Simulation summary

According to PBEsol+SOC, V2Sn2S7Se (P3m1) has an average DOS within approximately ±0.4 eV of the Fermi level of 0.396 states/eV per atom, a maximum atom-resolved spin moment of 1.136 μB and a maximum magnitude of the site-projected orbital moment of 0.014 μB.
According to hybrid DFT (HSE06), Y8C2BiAs3 (Amm2) has an average DOS within approximately ±0.4 eV of the Fermi level of 0.599 states/eV per atom.
According to DFT (r2SCAN), AuIn2 (Pnma) (+1.6% biaxial strain in the (100) plane) has an average DOS within approximately ±0.4 eV of the Fermi level of 0.387 states/eV per atom, an E_strain of 3.033 meV per atom and an average in-plane stress (σxx + σyy)/2 (tensile > 0) of 1.069 GPa.
At the DFT (r2SCAN) level, Mn3Pt4Ni (Cmmm) (+3.6% uniaxial strain along [100], other dimensions held) shows an average DOS within approximately ±0.4 eV of the Fermi level of 0.568 states/eV per atom and a maximum atom-resolved spin moment of 3.968 μB.
At the hybrid DFT (HSE06) level, Hf4WSe8Te2 (P3m1) shows an average DOS within approximately ±0.4 eV of the Fermi level of 0.180 states/eV per atom.
At the BEEF-vdW level, NbWC2 (Pmm2) (+3% uniaxial strain along [100], other dimensions held) shows an average DOS within approximately ±0.4 eV of the Fermi level of 0.552 states/eV per atom.
At the DFT (LDA) level, TaAs2BiO10 (Fmm2) (at 8 GPa) shows an average DOS within approximately ±0.4 eV of the Fermi level of 0.337 states/eV per atom.
According to DFT (LDA), Sn13C (I-4m2) has an average DOS within approximately ±0.4 eV of the Fermi level of 0.206 states/eV per atom.
At the vdW-DF level, ordered Hf1.5Zr0.5C (R-3m) shows an average DOS within approximately ±0.4 eV of the Fermi level of 0.548 states/eV per atom.
According to vdW-DF3-opt1, Ta2WNbSe8 (P-6m2) has an average DOS within approximately ±0.4 eV of the Fermi level of 0.555 states/eV per atom.
In the lab, Pb4Fe3O8Cl (P4/mmm) at ambient pressure shows an ordered moment of 3.94 μB (for Fe, 10 K, neutron powder diffraction). According to SCAN, Pb4Fe3O8Cl (P4/mmm) (at 3 GPa) has an average DOS within approximately ±0.4 eV of the Fermi level of 0.178 states/eV per atom, a spin polarization near the Fermi level of -63.05 % and a maximum atom-resolved spin moment of 4.101 μB.
According to N12-SX, TaMoSi2C4 (P3m1) (P3m1 order with 20% unlike pairs) has an average DOS within approximately ±0.4 eV of the Fermi level of 0.270 states/eV per atom.
According to DFT (PBEsol), Ta2RuCo (P4/mmm) (at 12 GPa) has an average DOS within approximately ±0.4 eV of the Fermi level of 0.916 states/eV per atom and a maximum atom-resolved spin moment of 1.050 μB.
According to OFR2, CrZr2NbN4 (I-4m2) (no spin) has an average DOS within approximately ±0.4 eV of the Fermi level of 0.667 states/eV per atom.
At the PBEsol+SOC level, UGeO4 (I41/amd) (remark: doubtful) shows an average DOS within approximately ±0.4 eV of the Fermi level of 0.814 states/eV per atom.
At the DFT (LDA) level, Ti2NbAl9 (C2/m) (+3% biaxial strain in the (001) plane) shows an average DOS within approximately ±0.4 eV of the Fermi level of 0.362 states/eV per atom.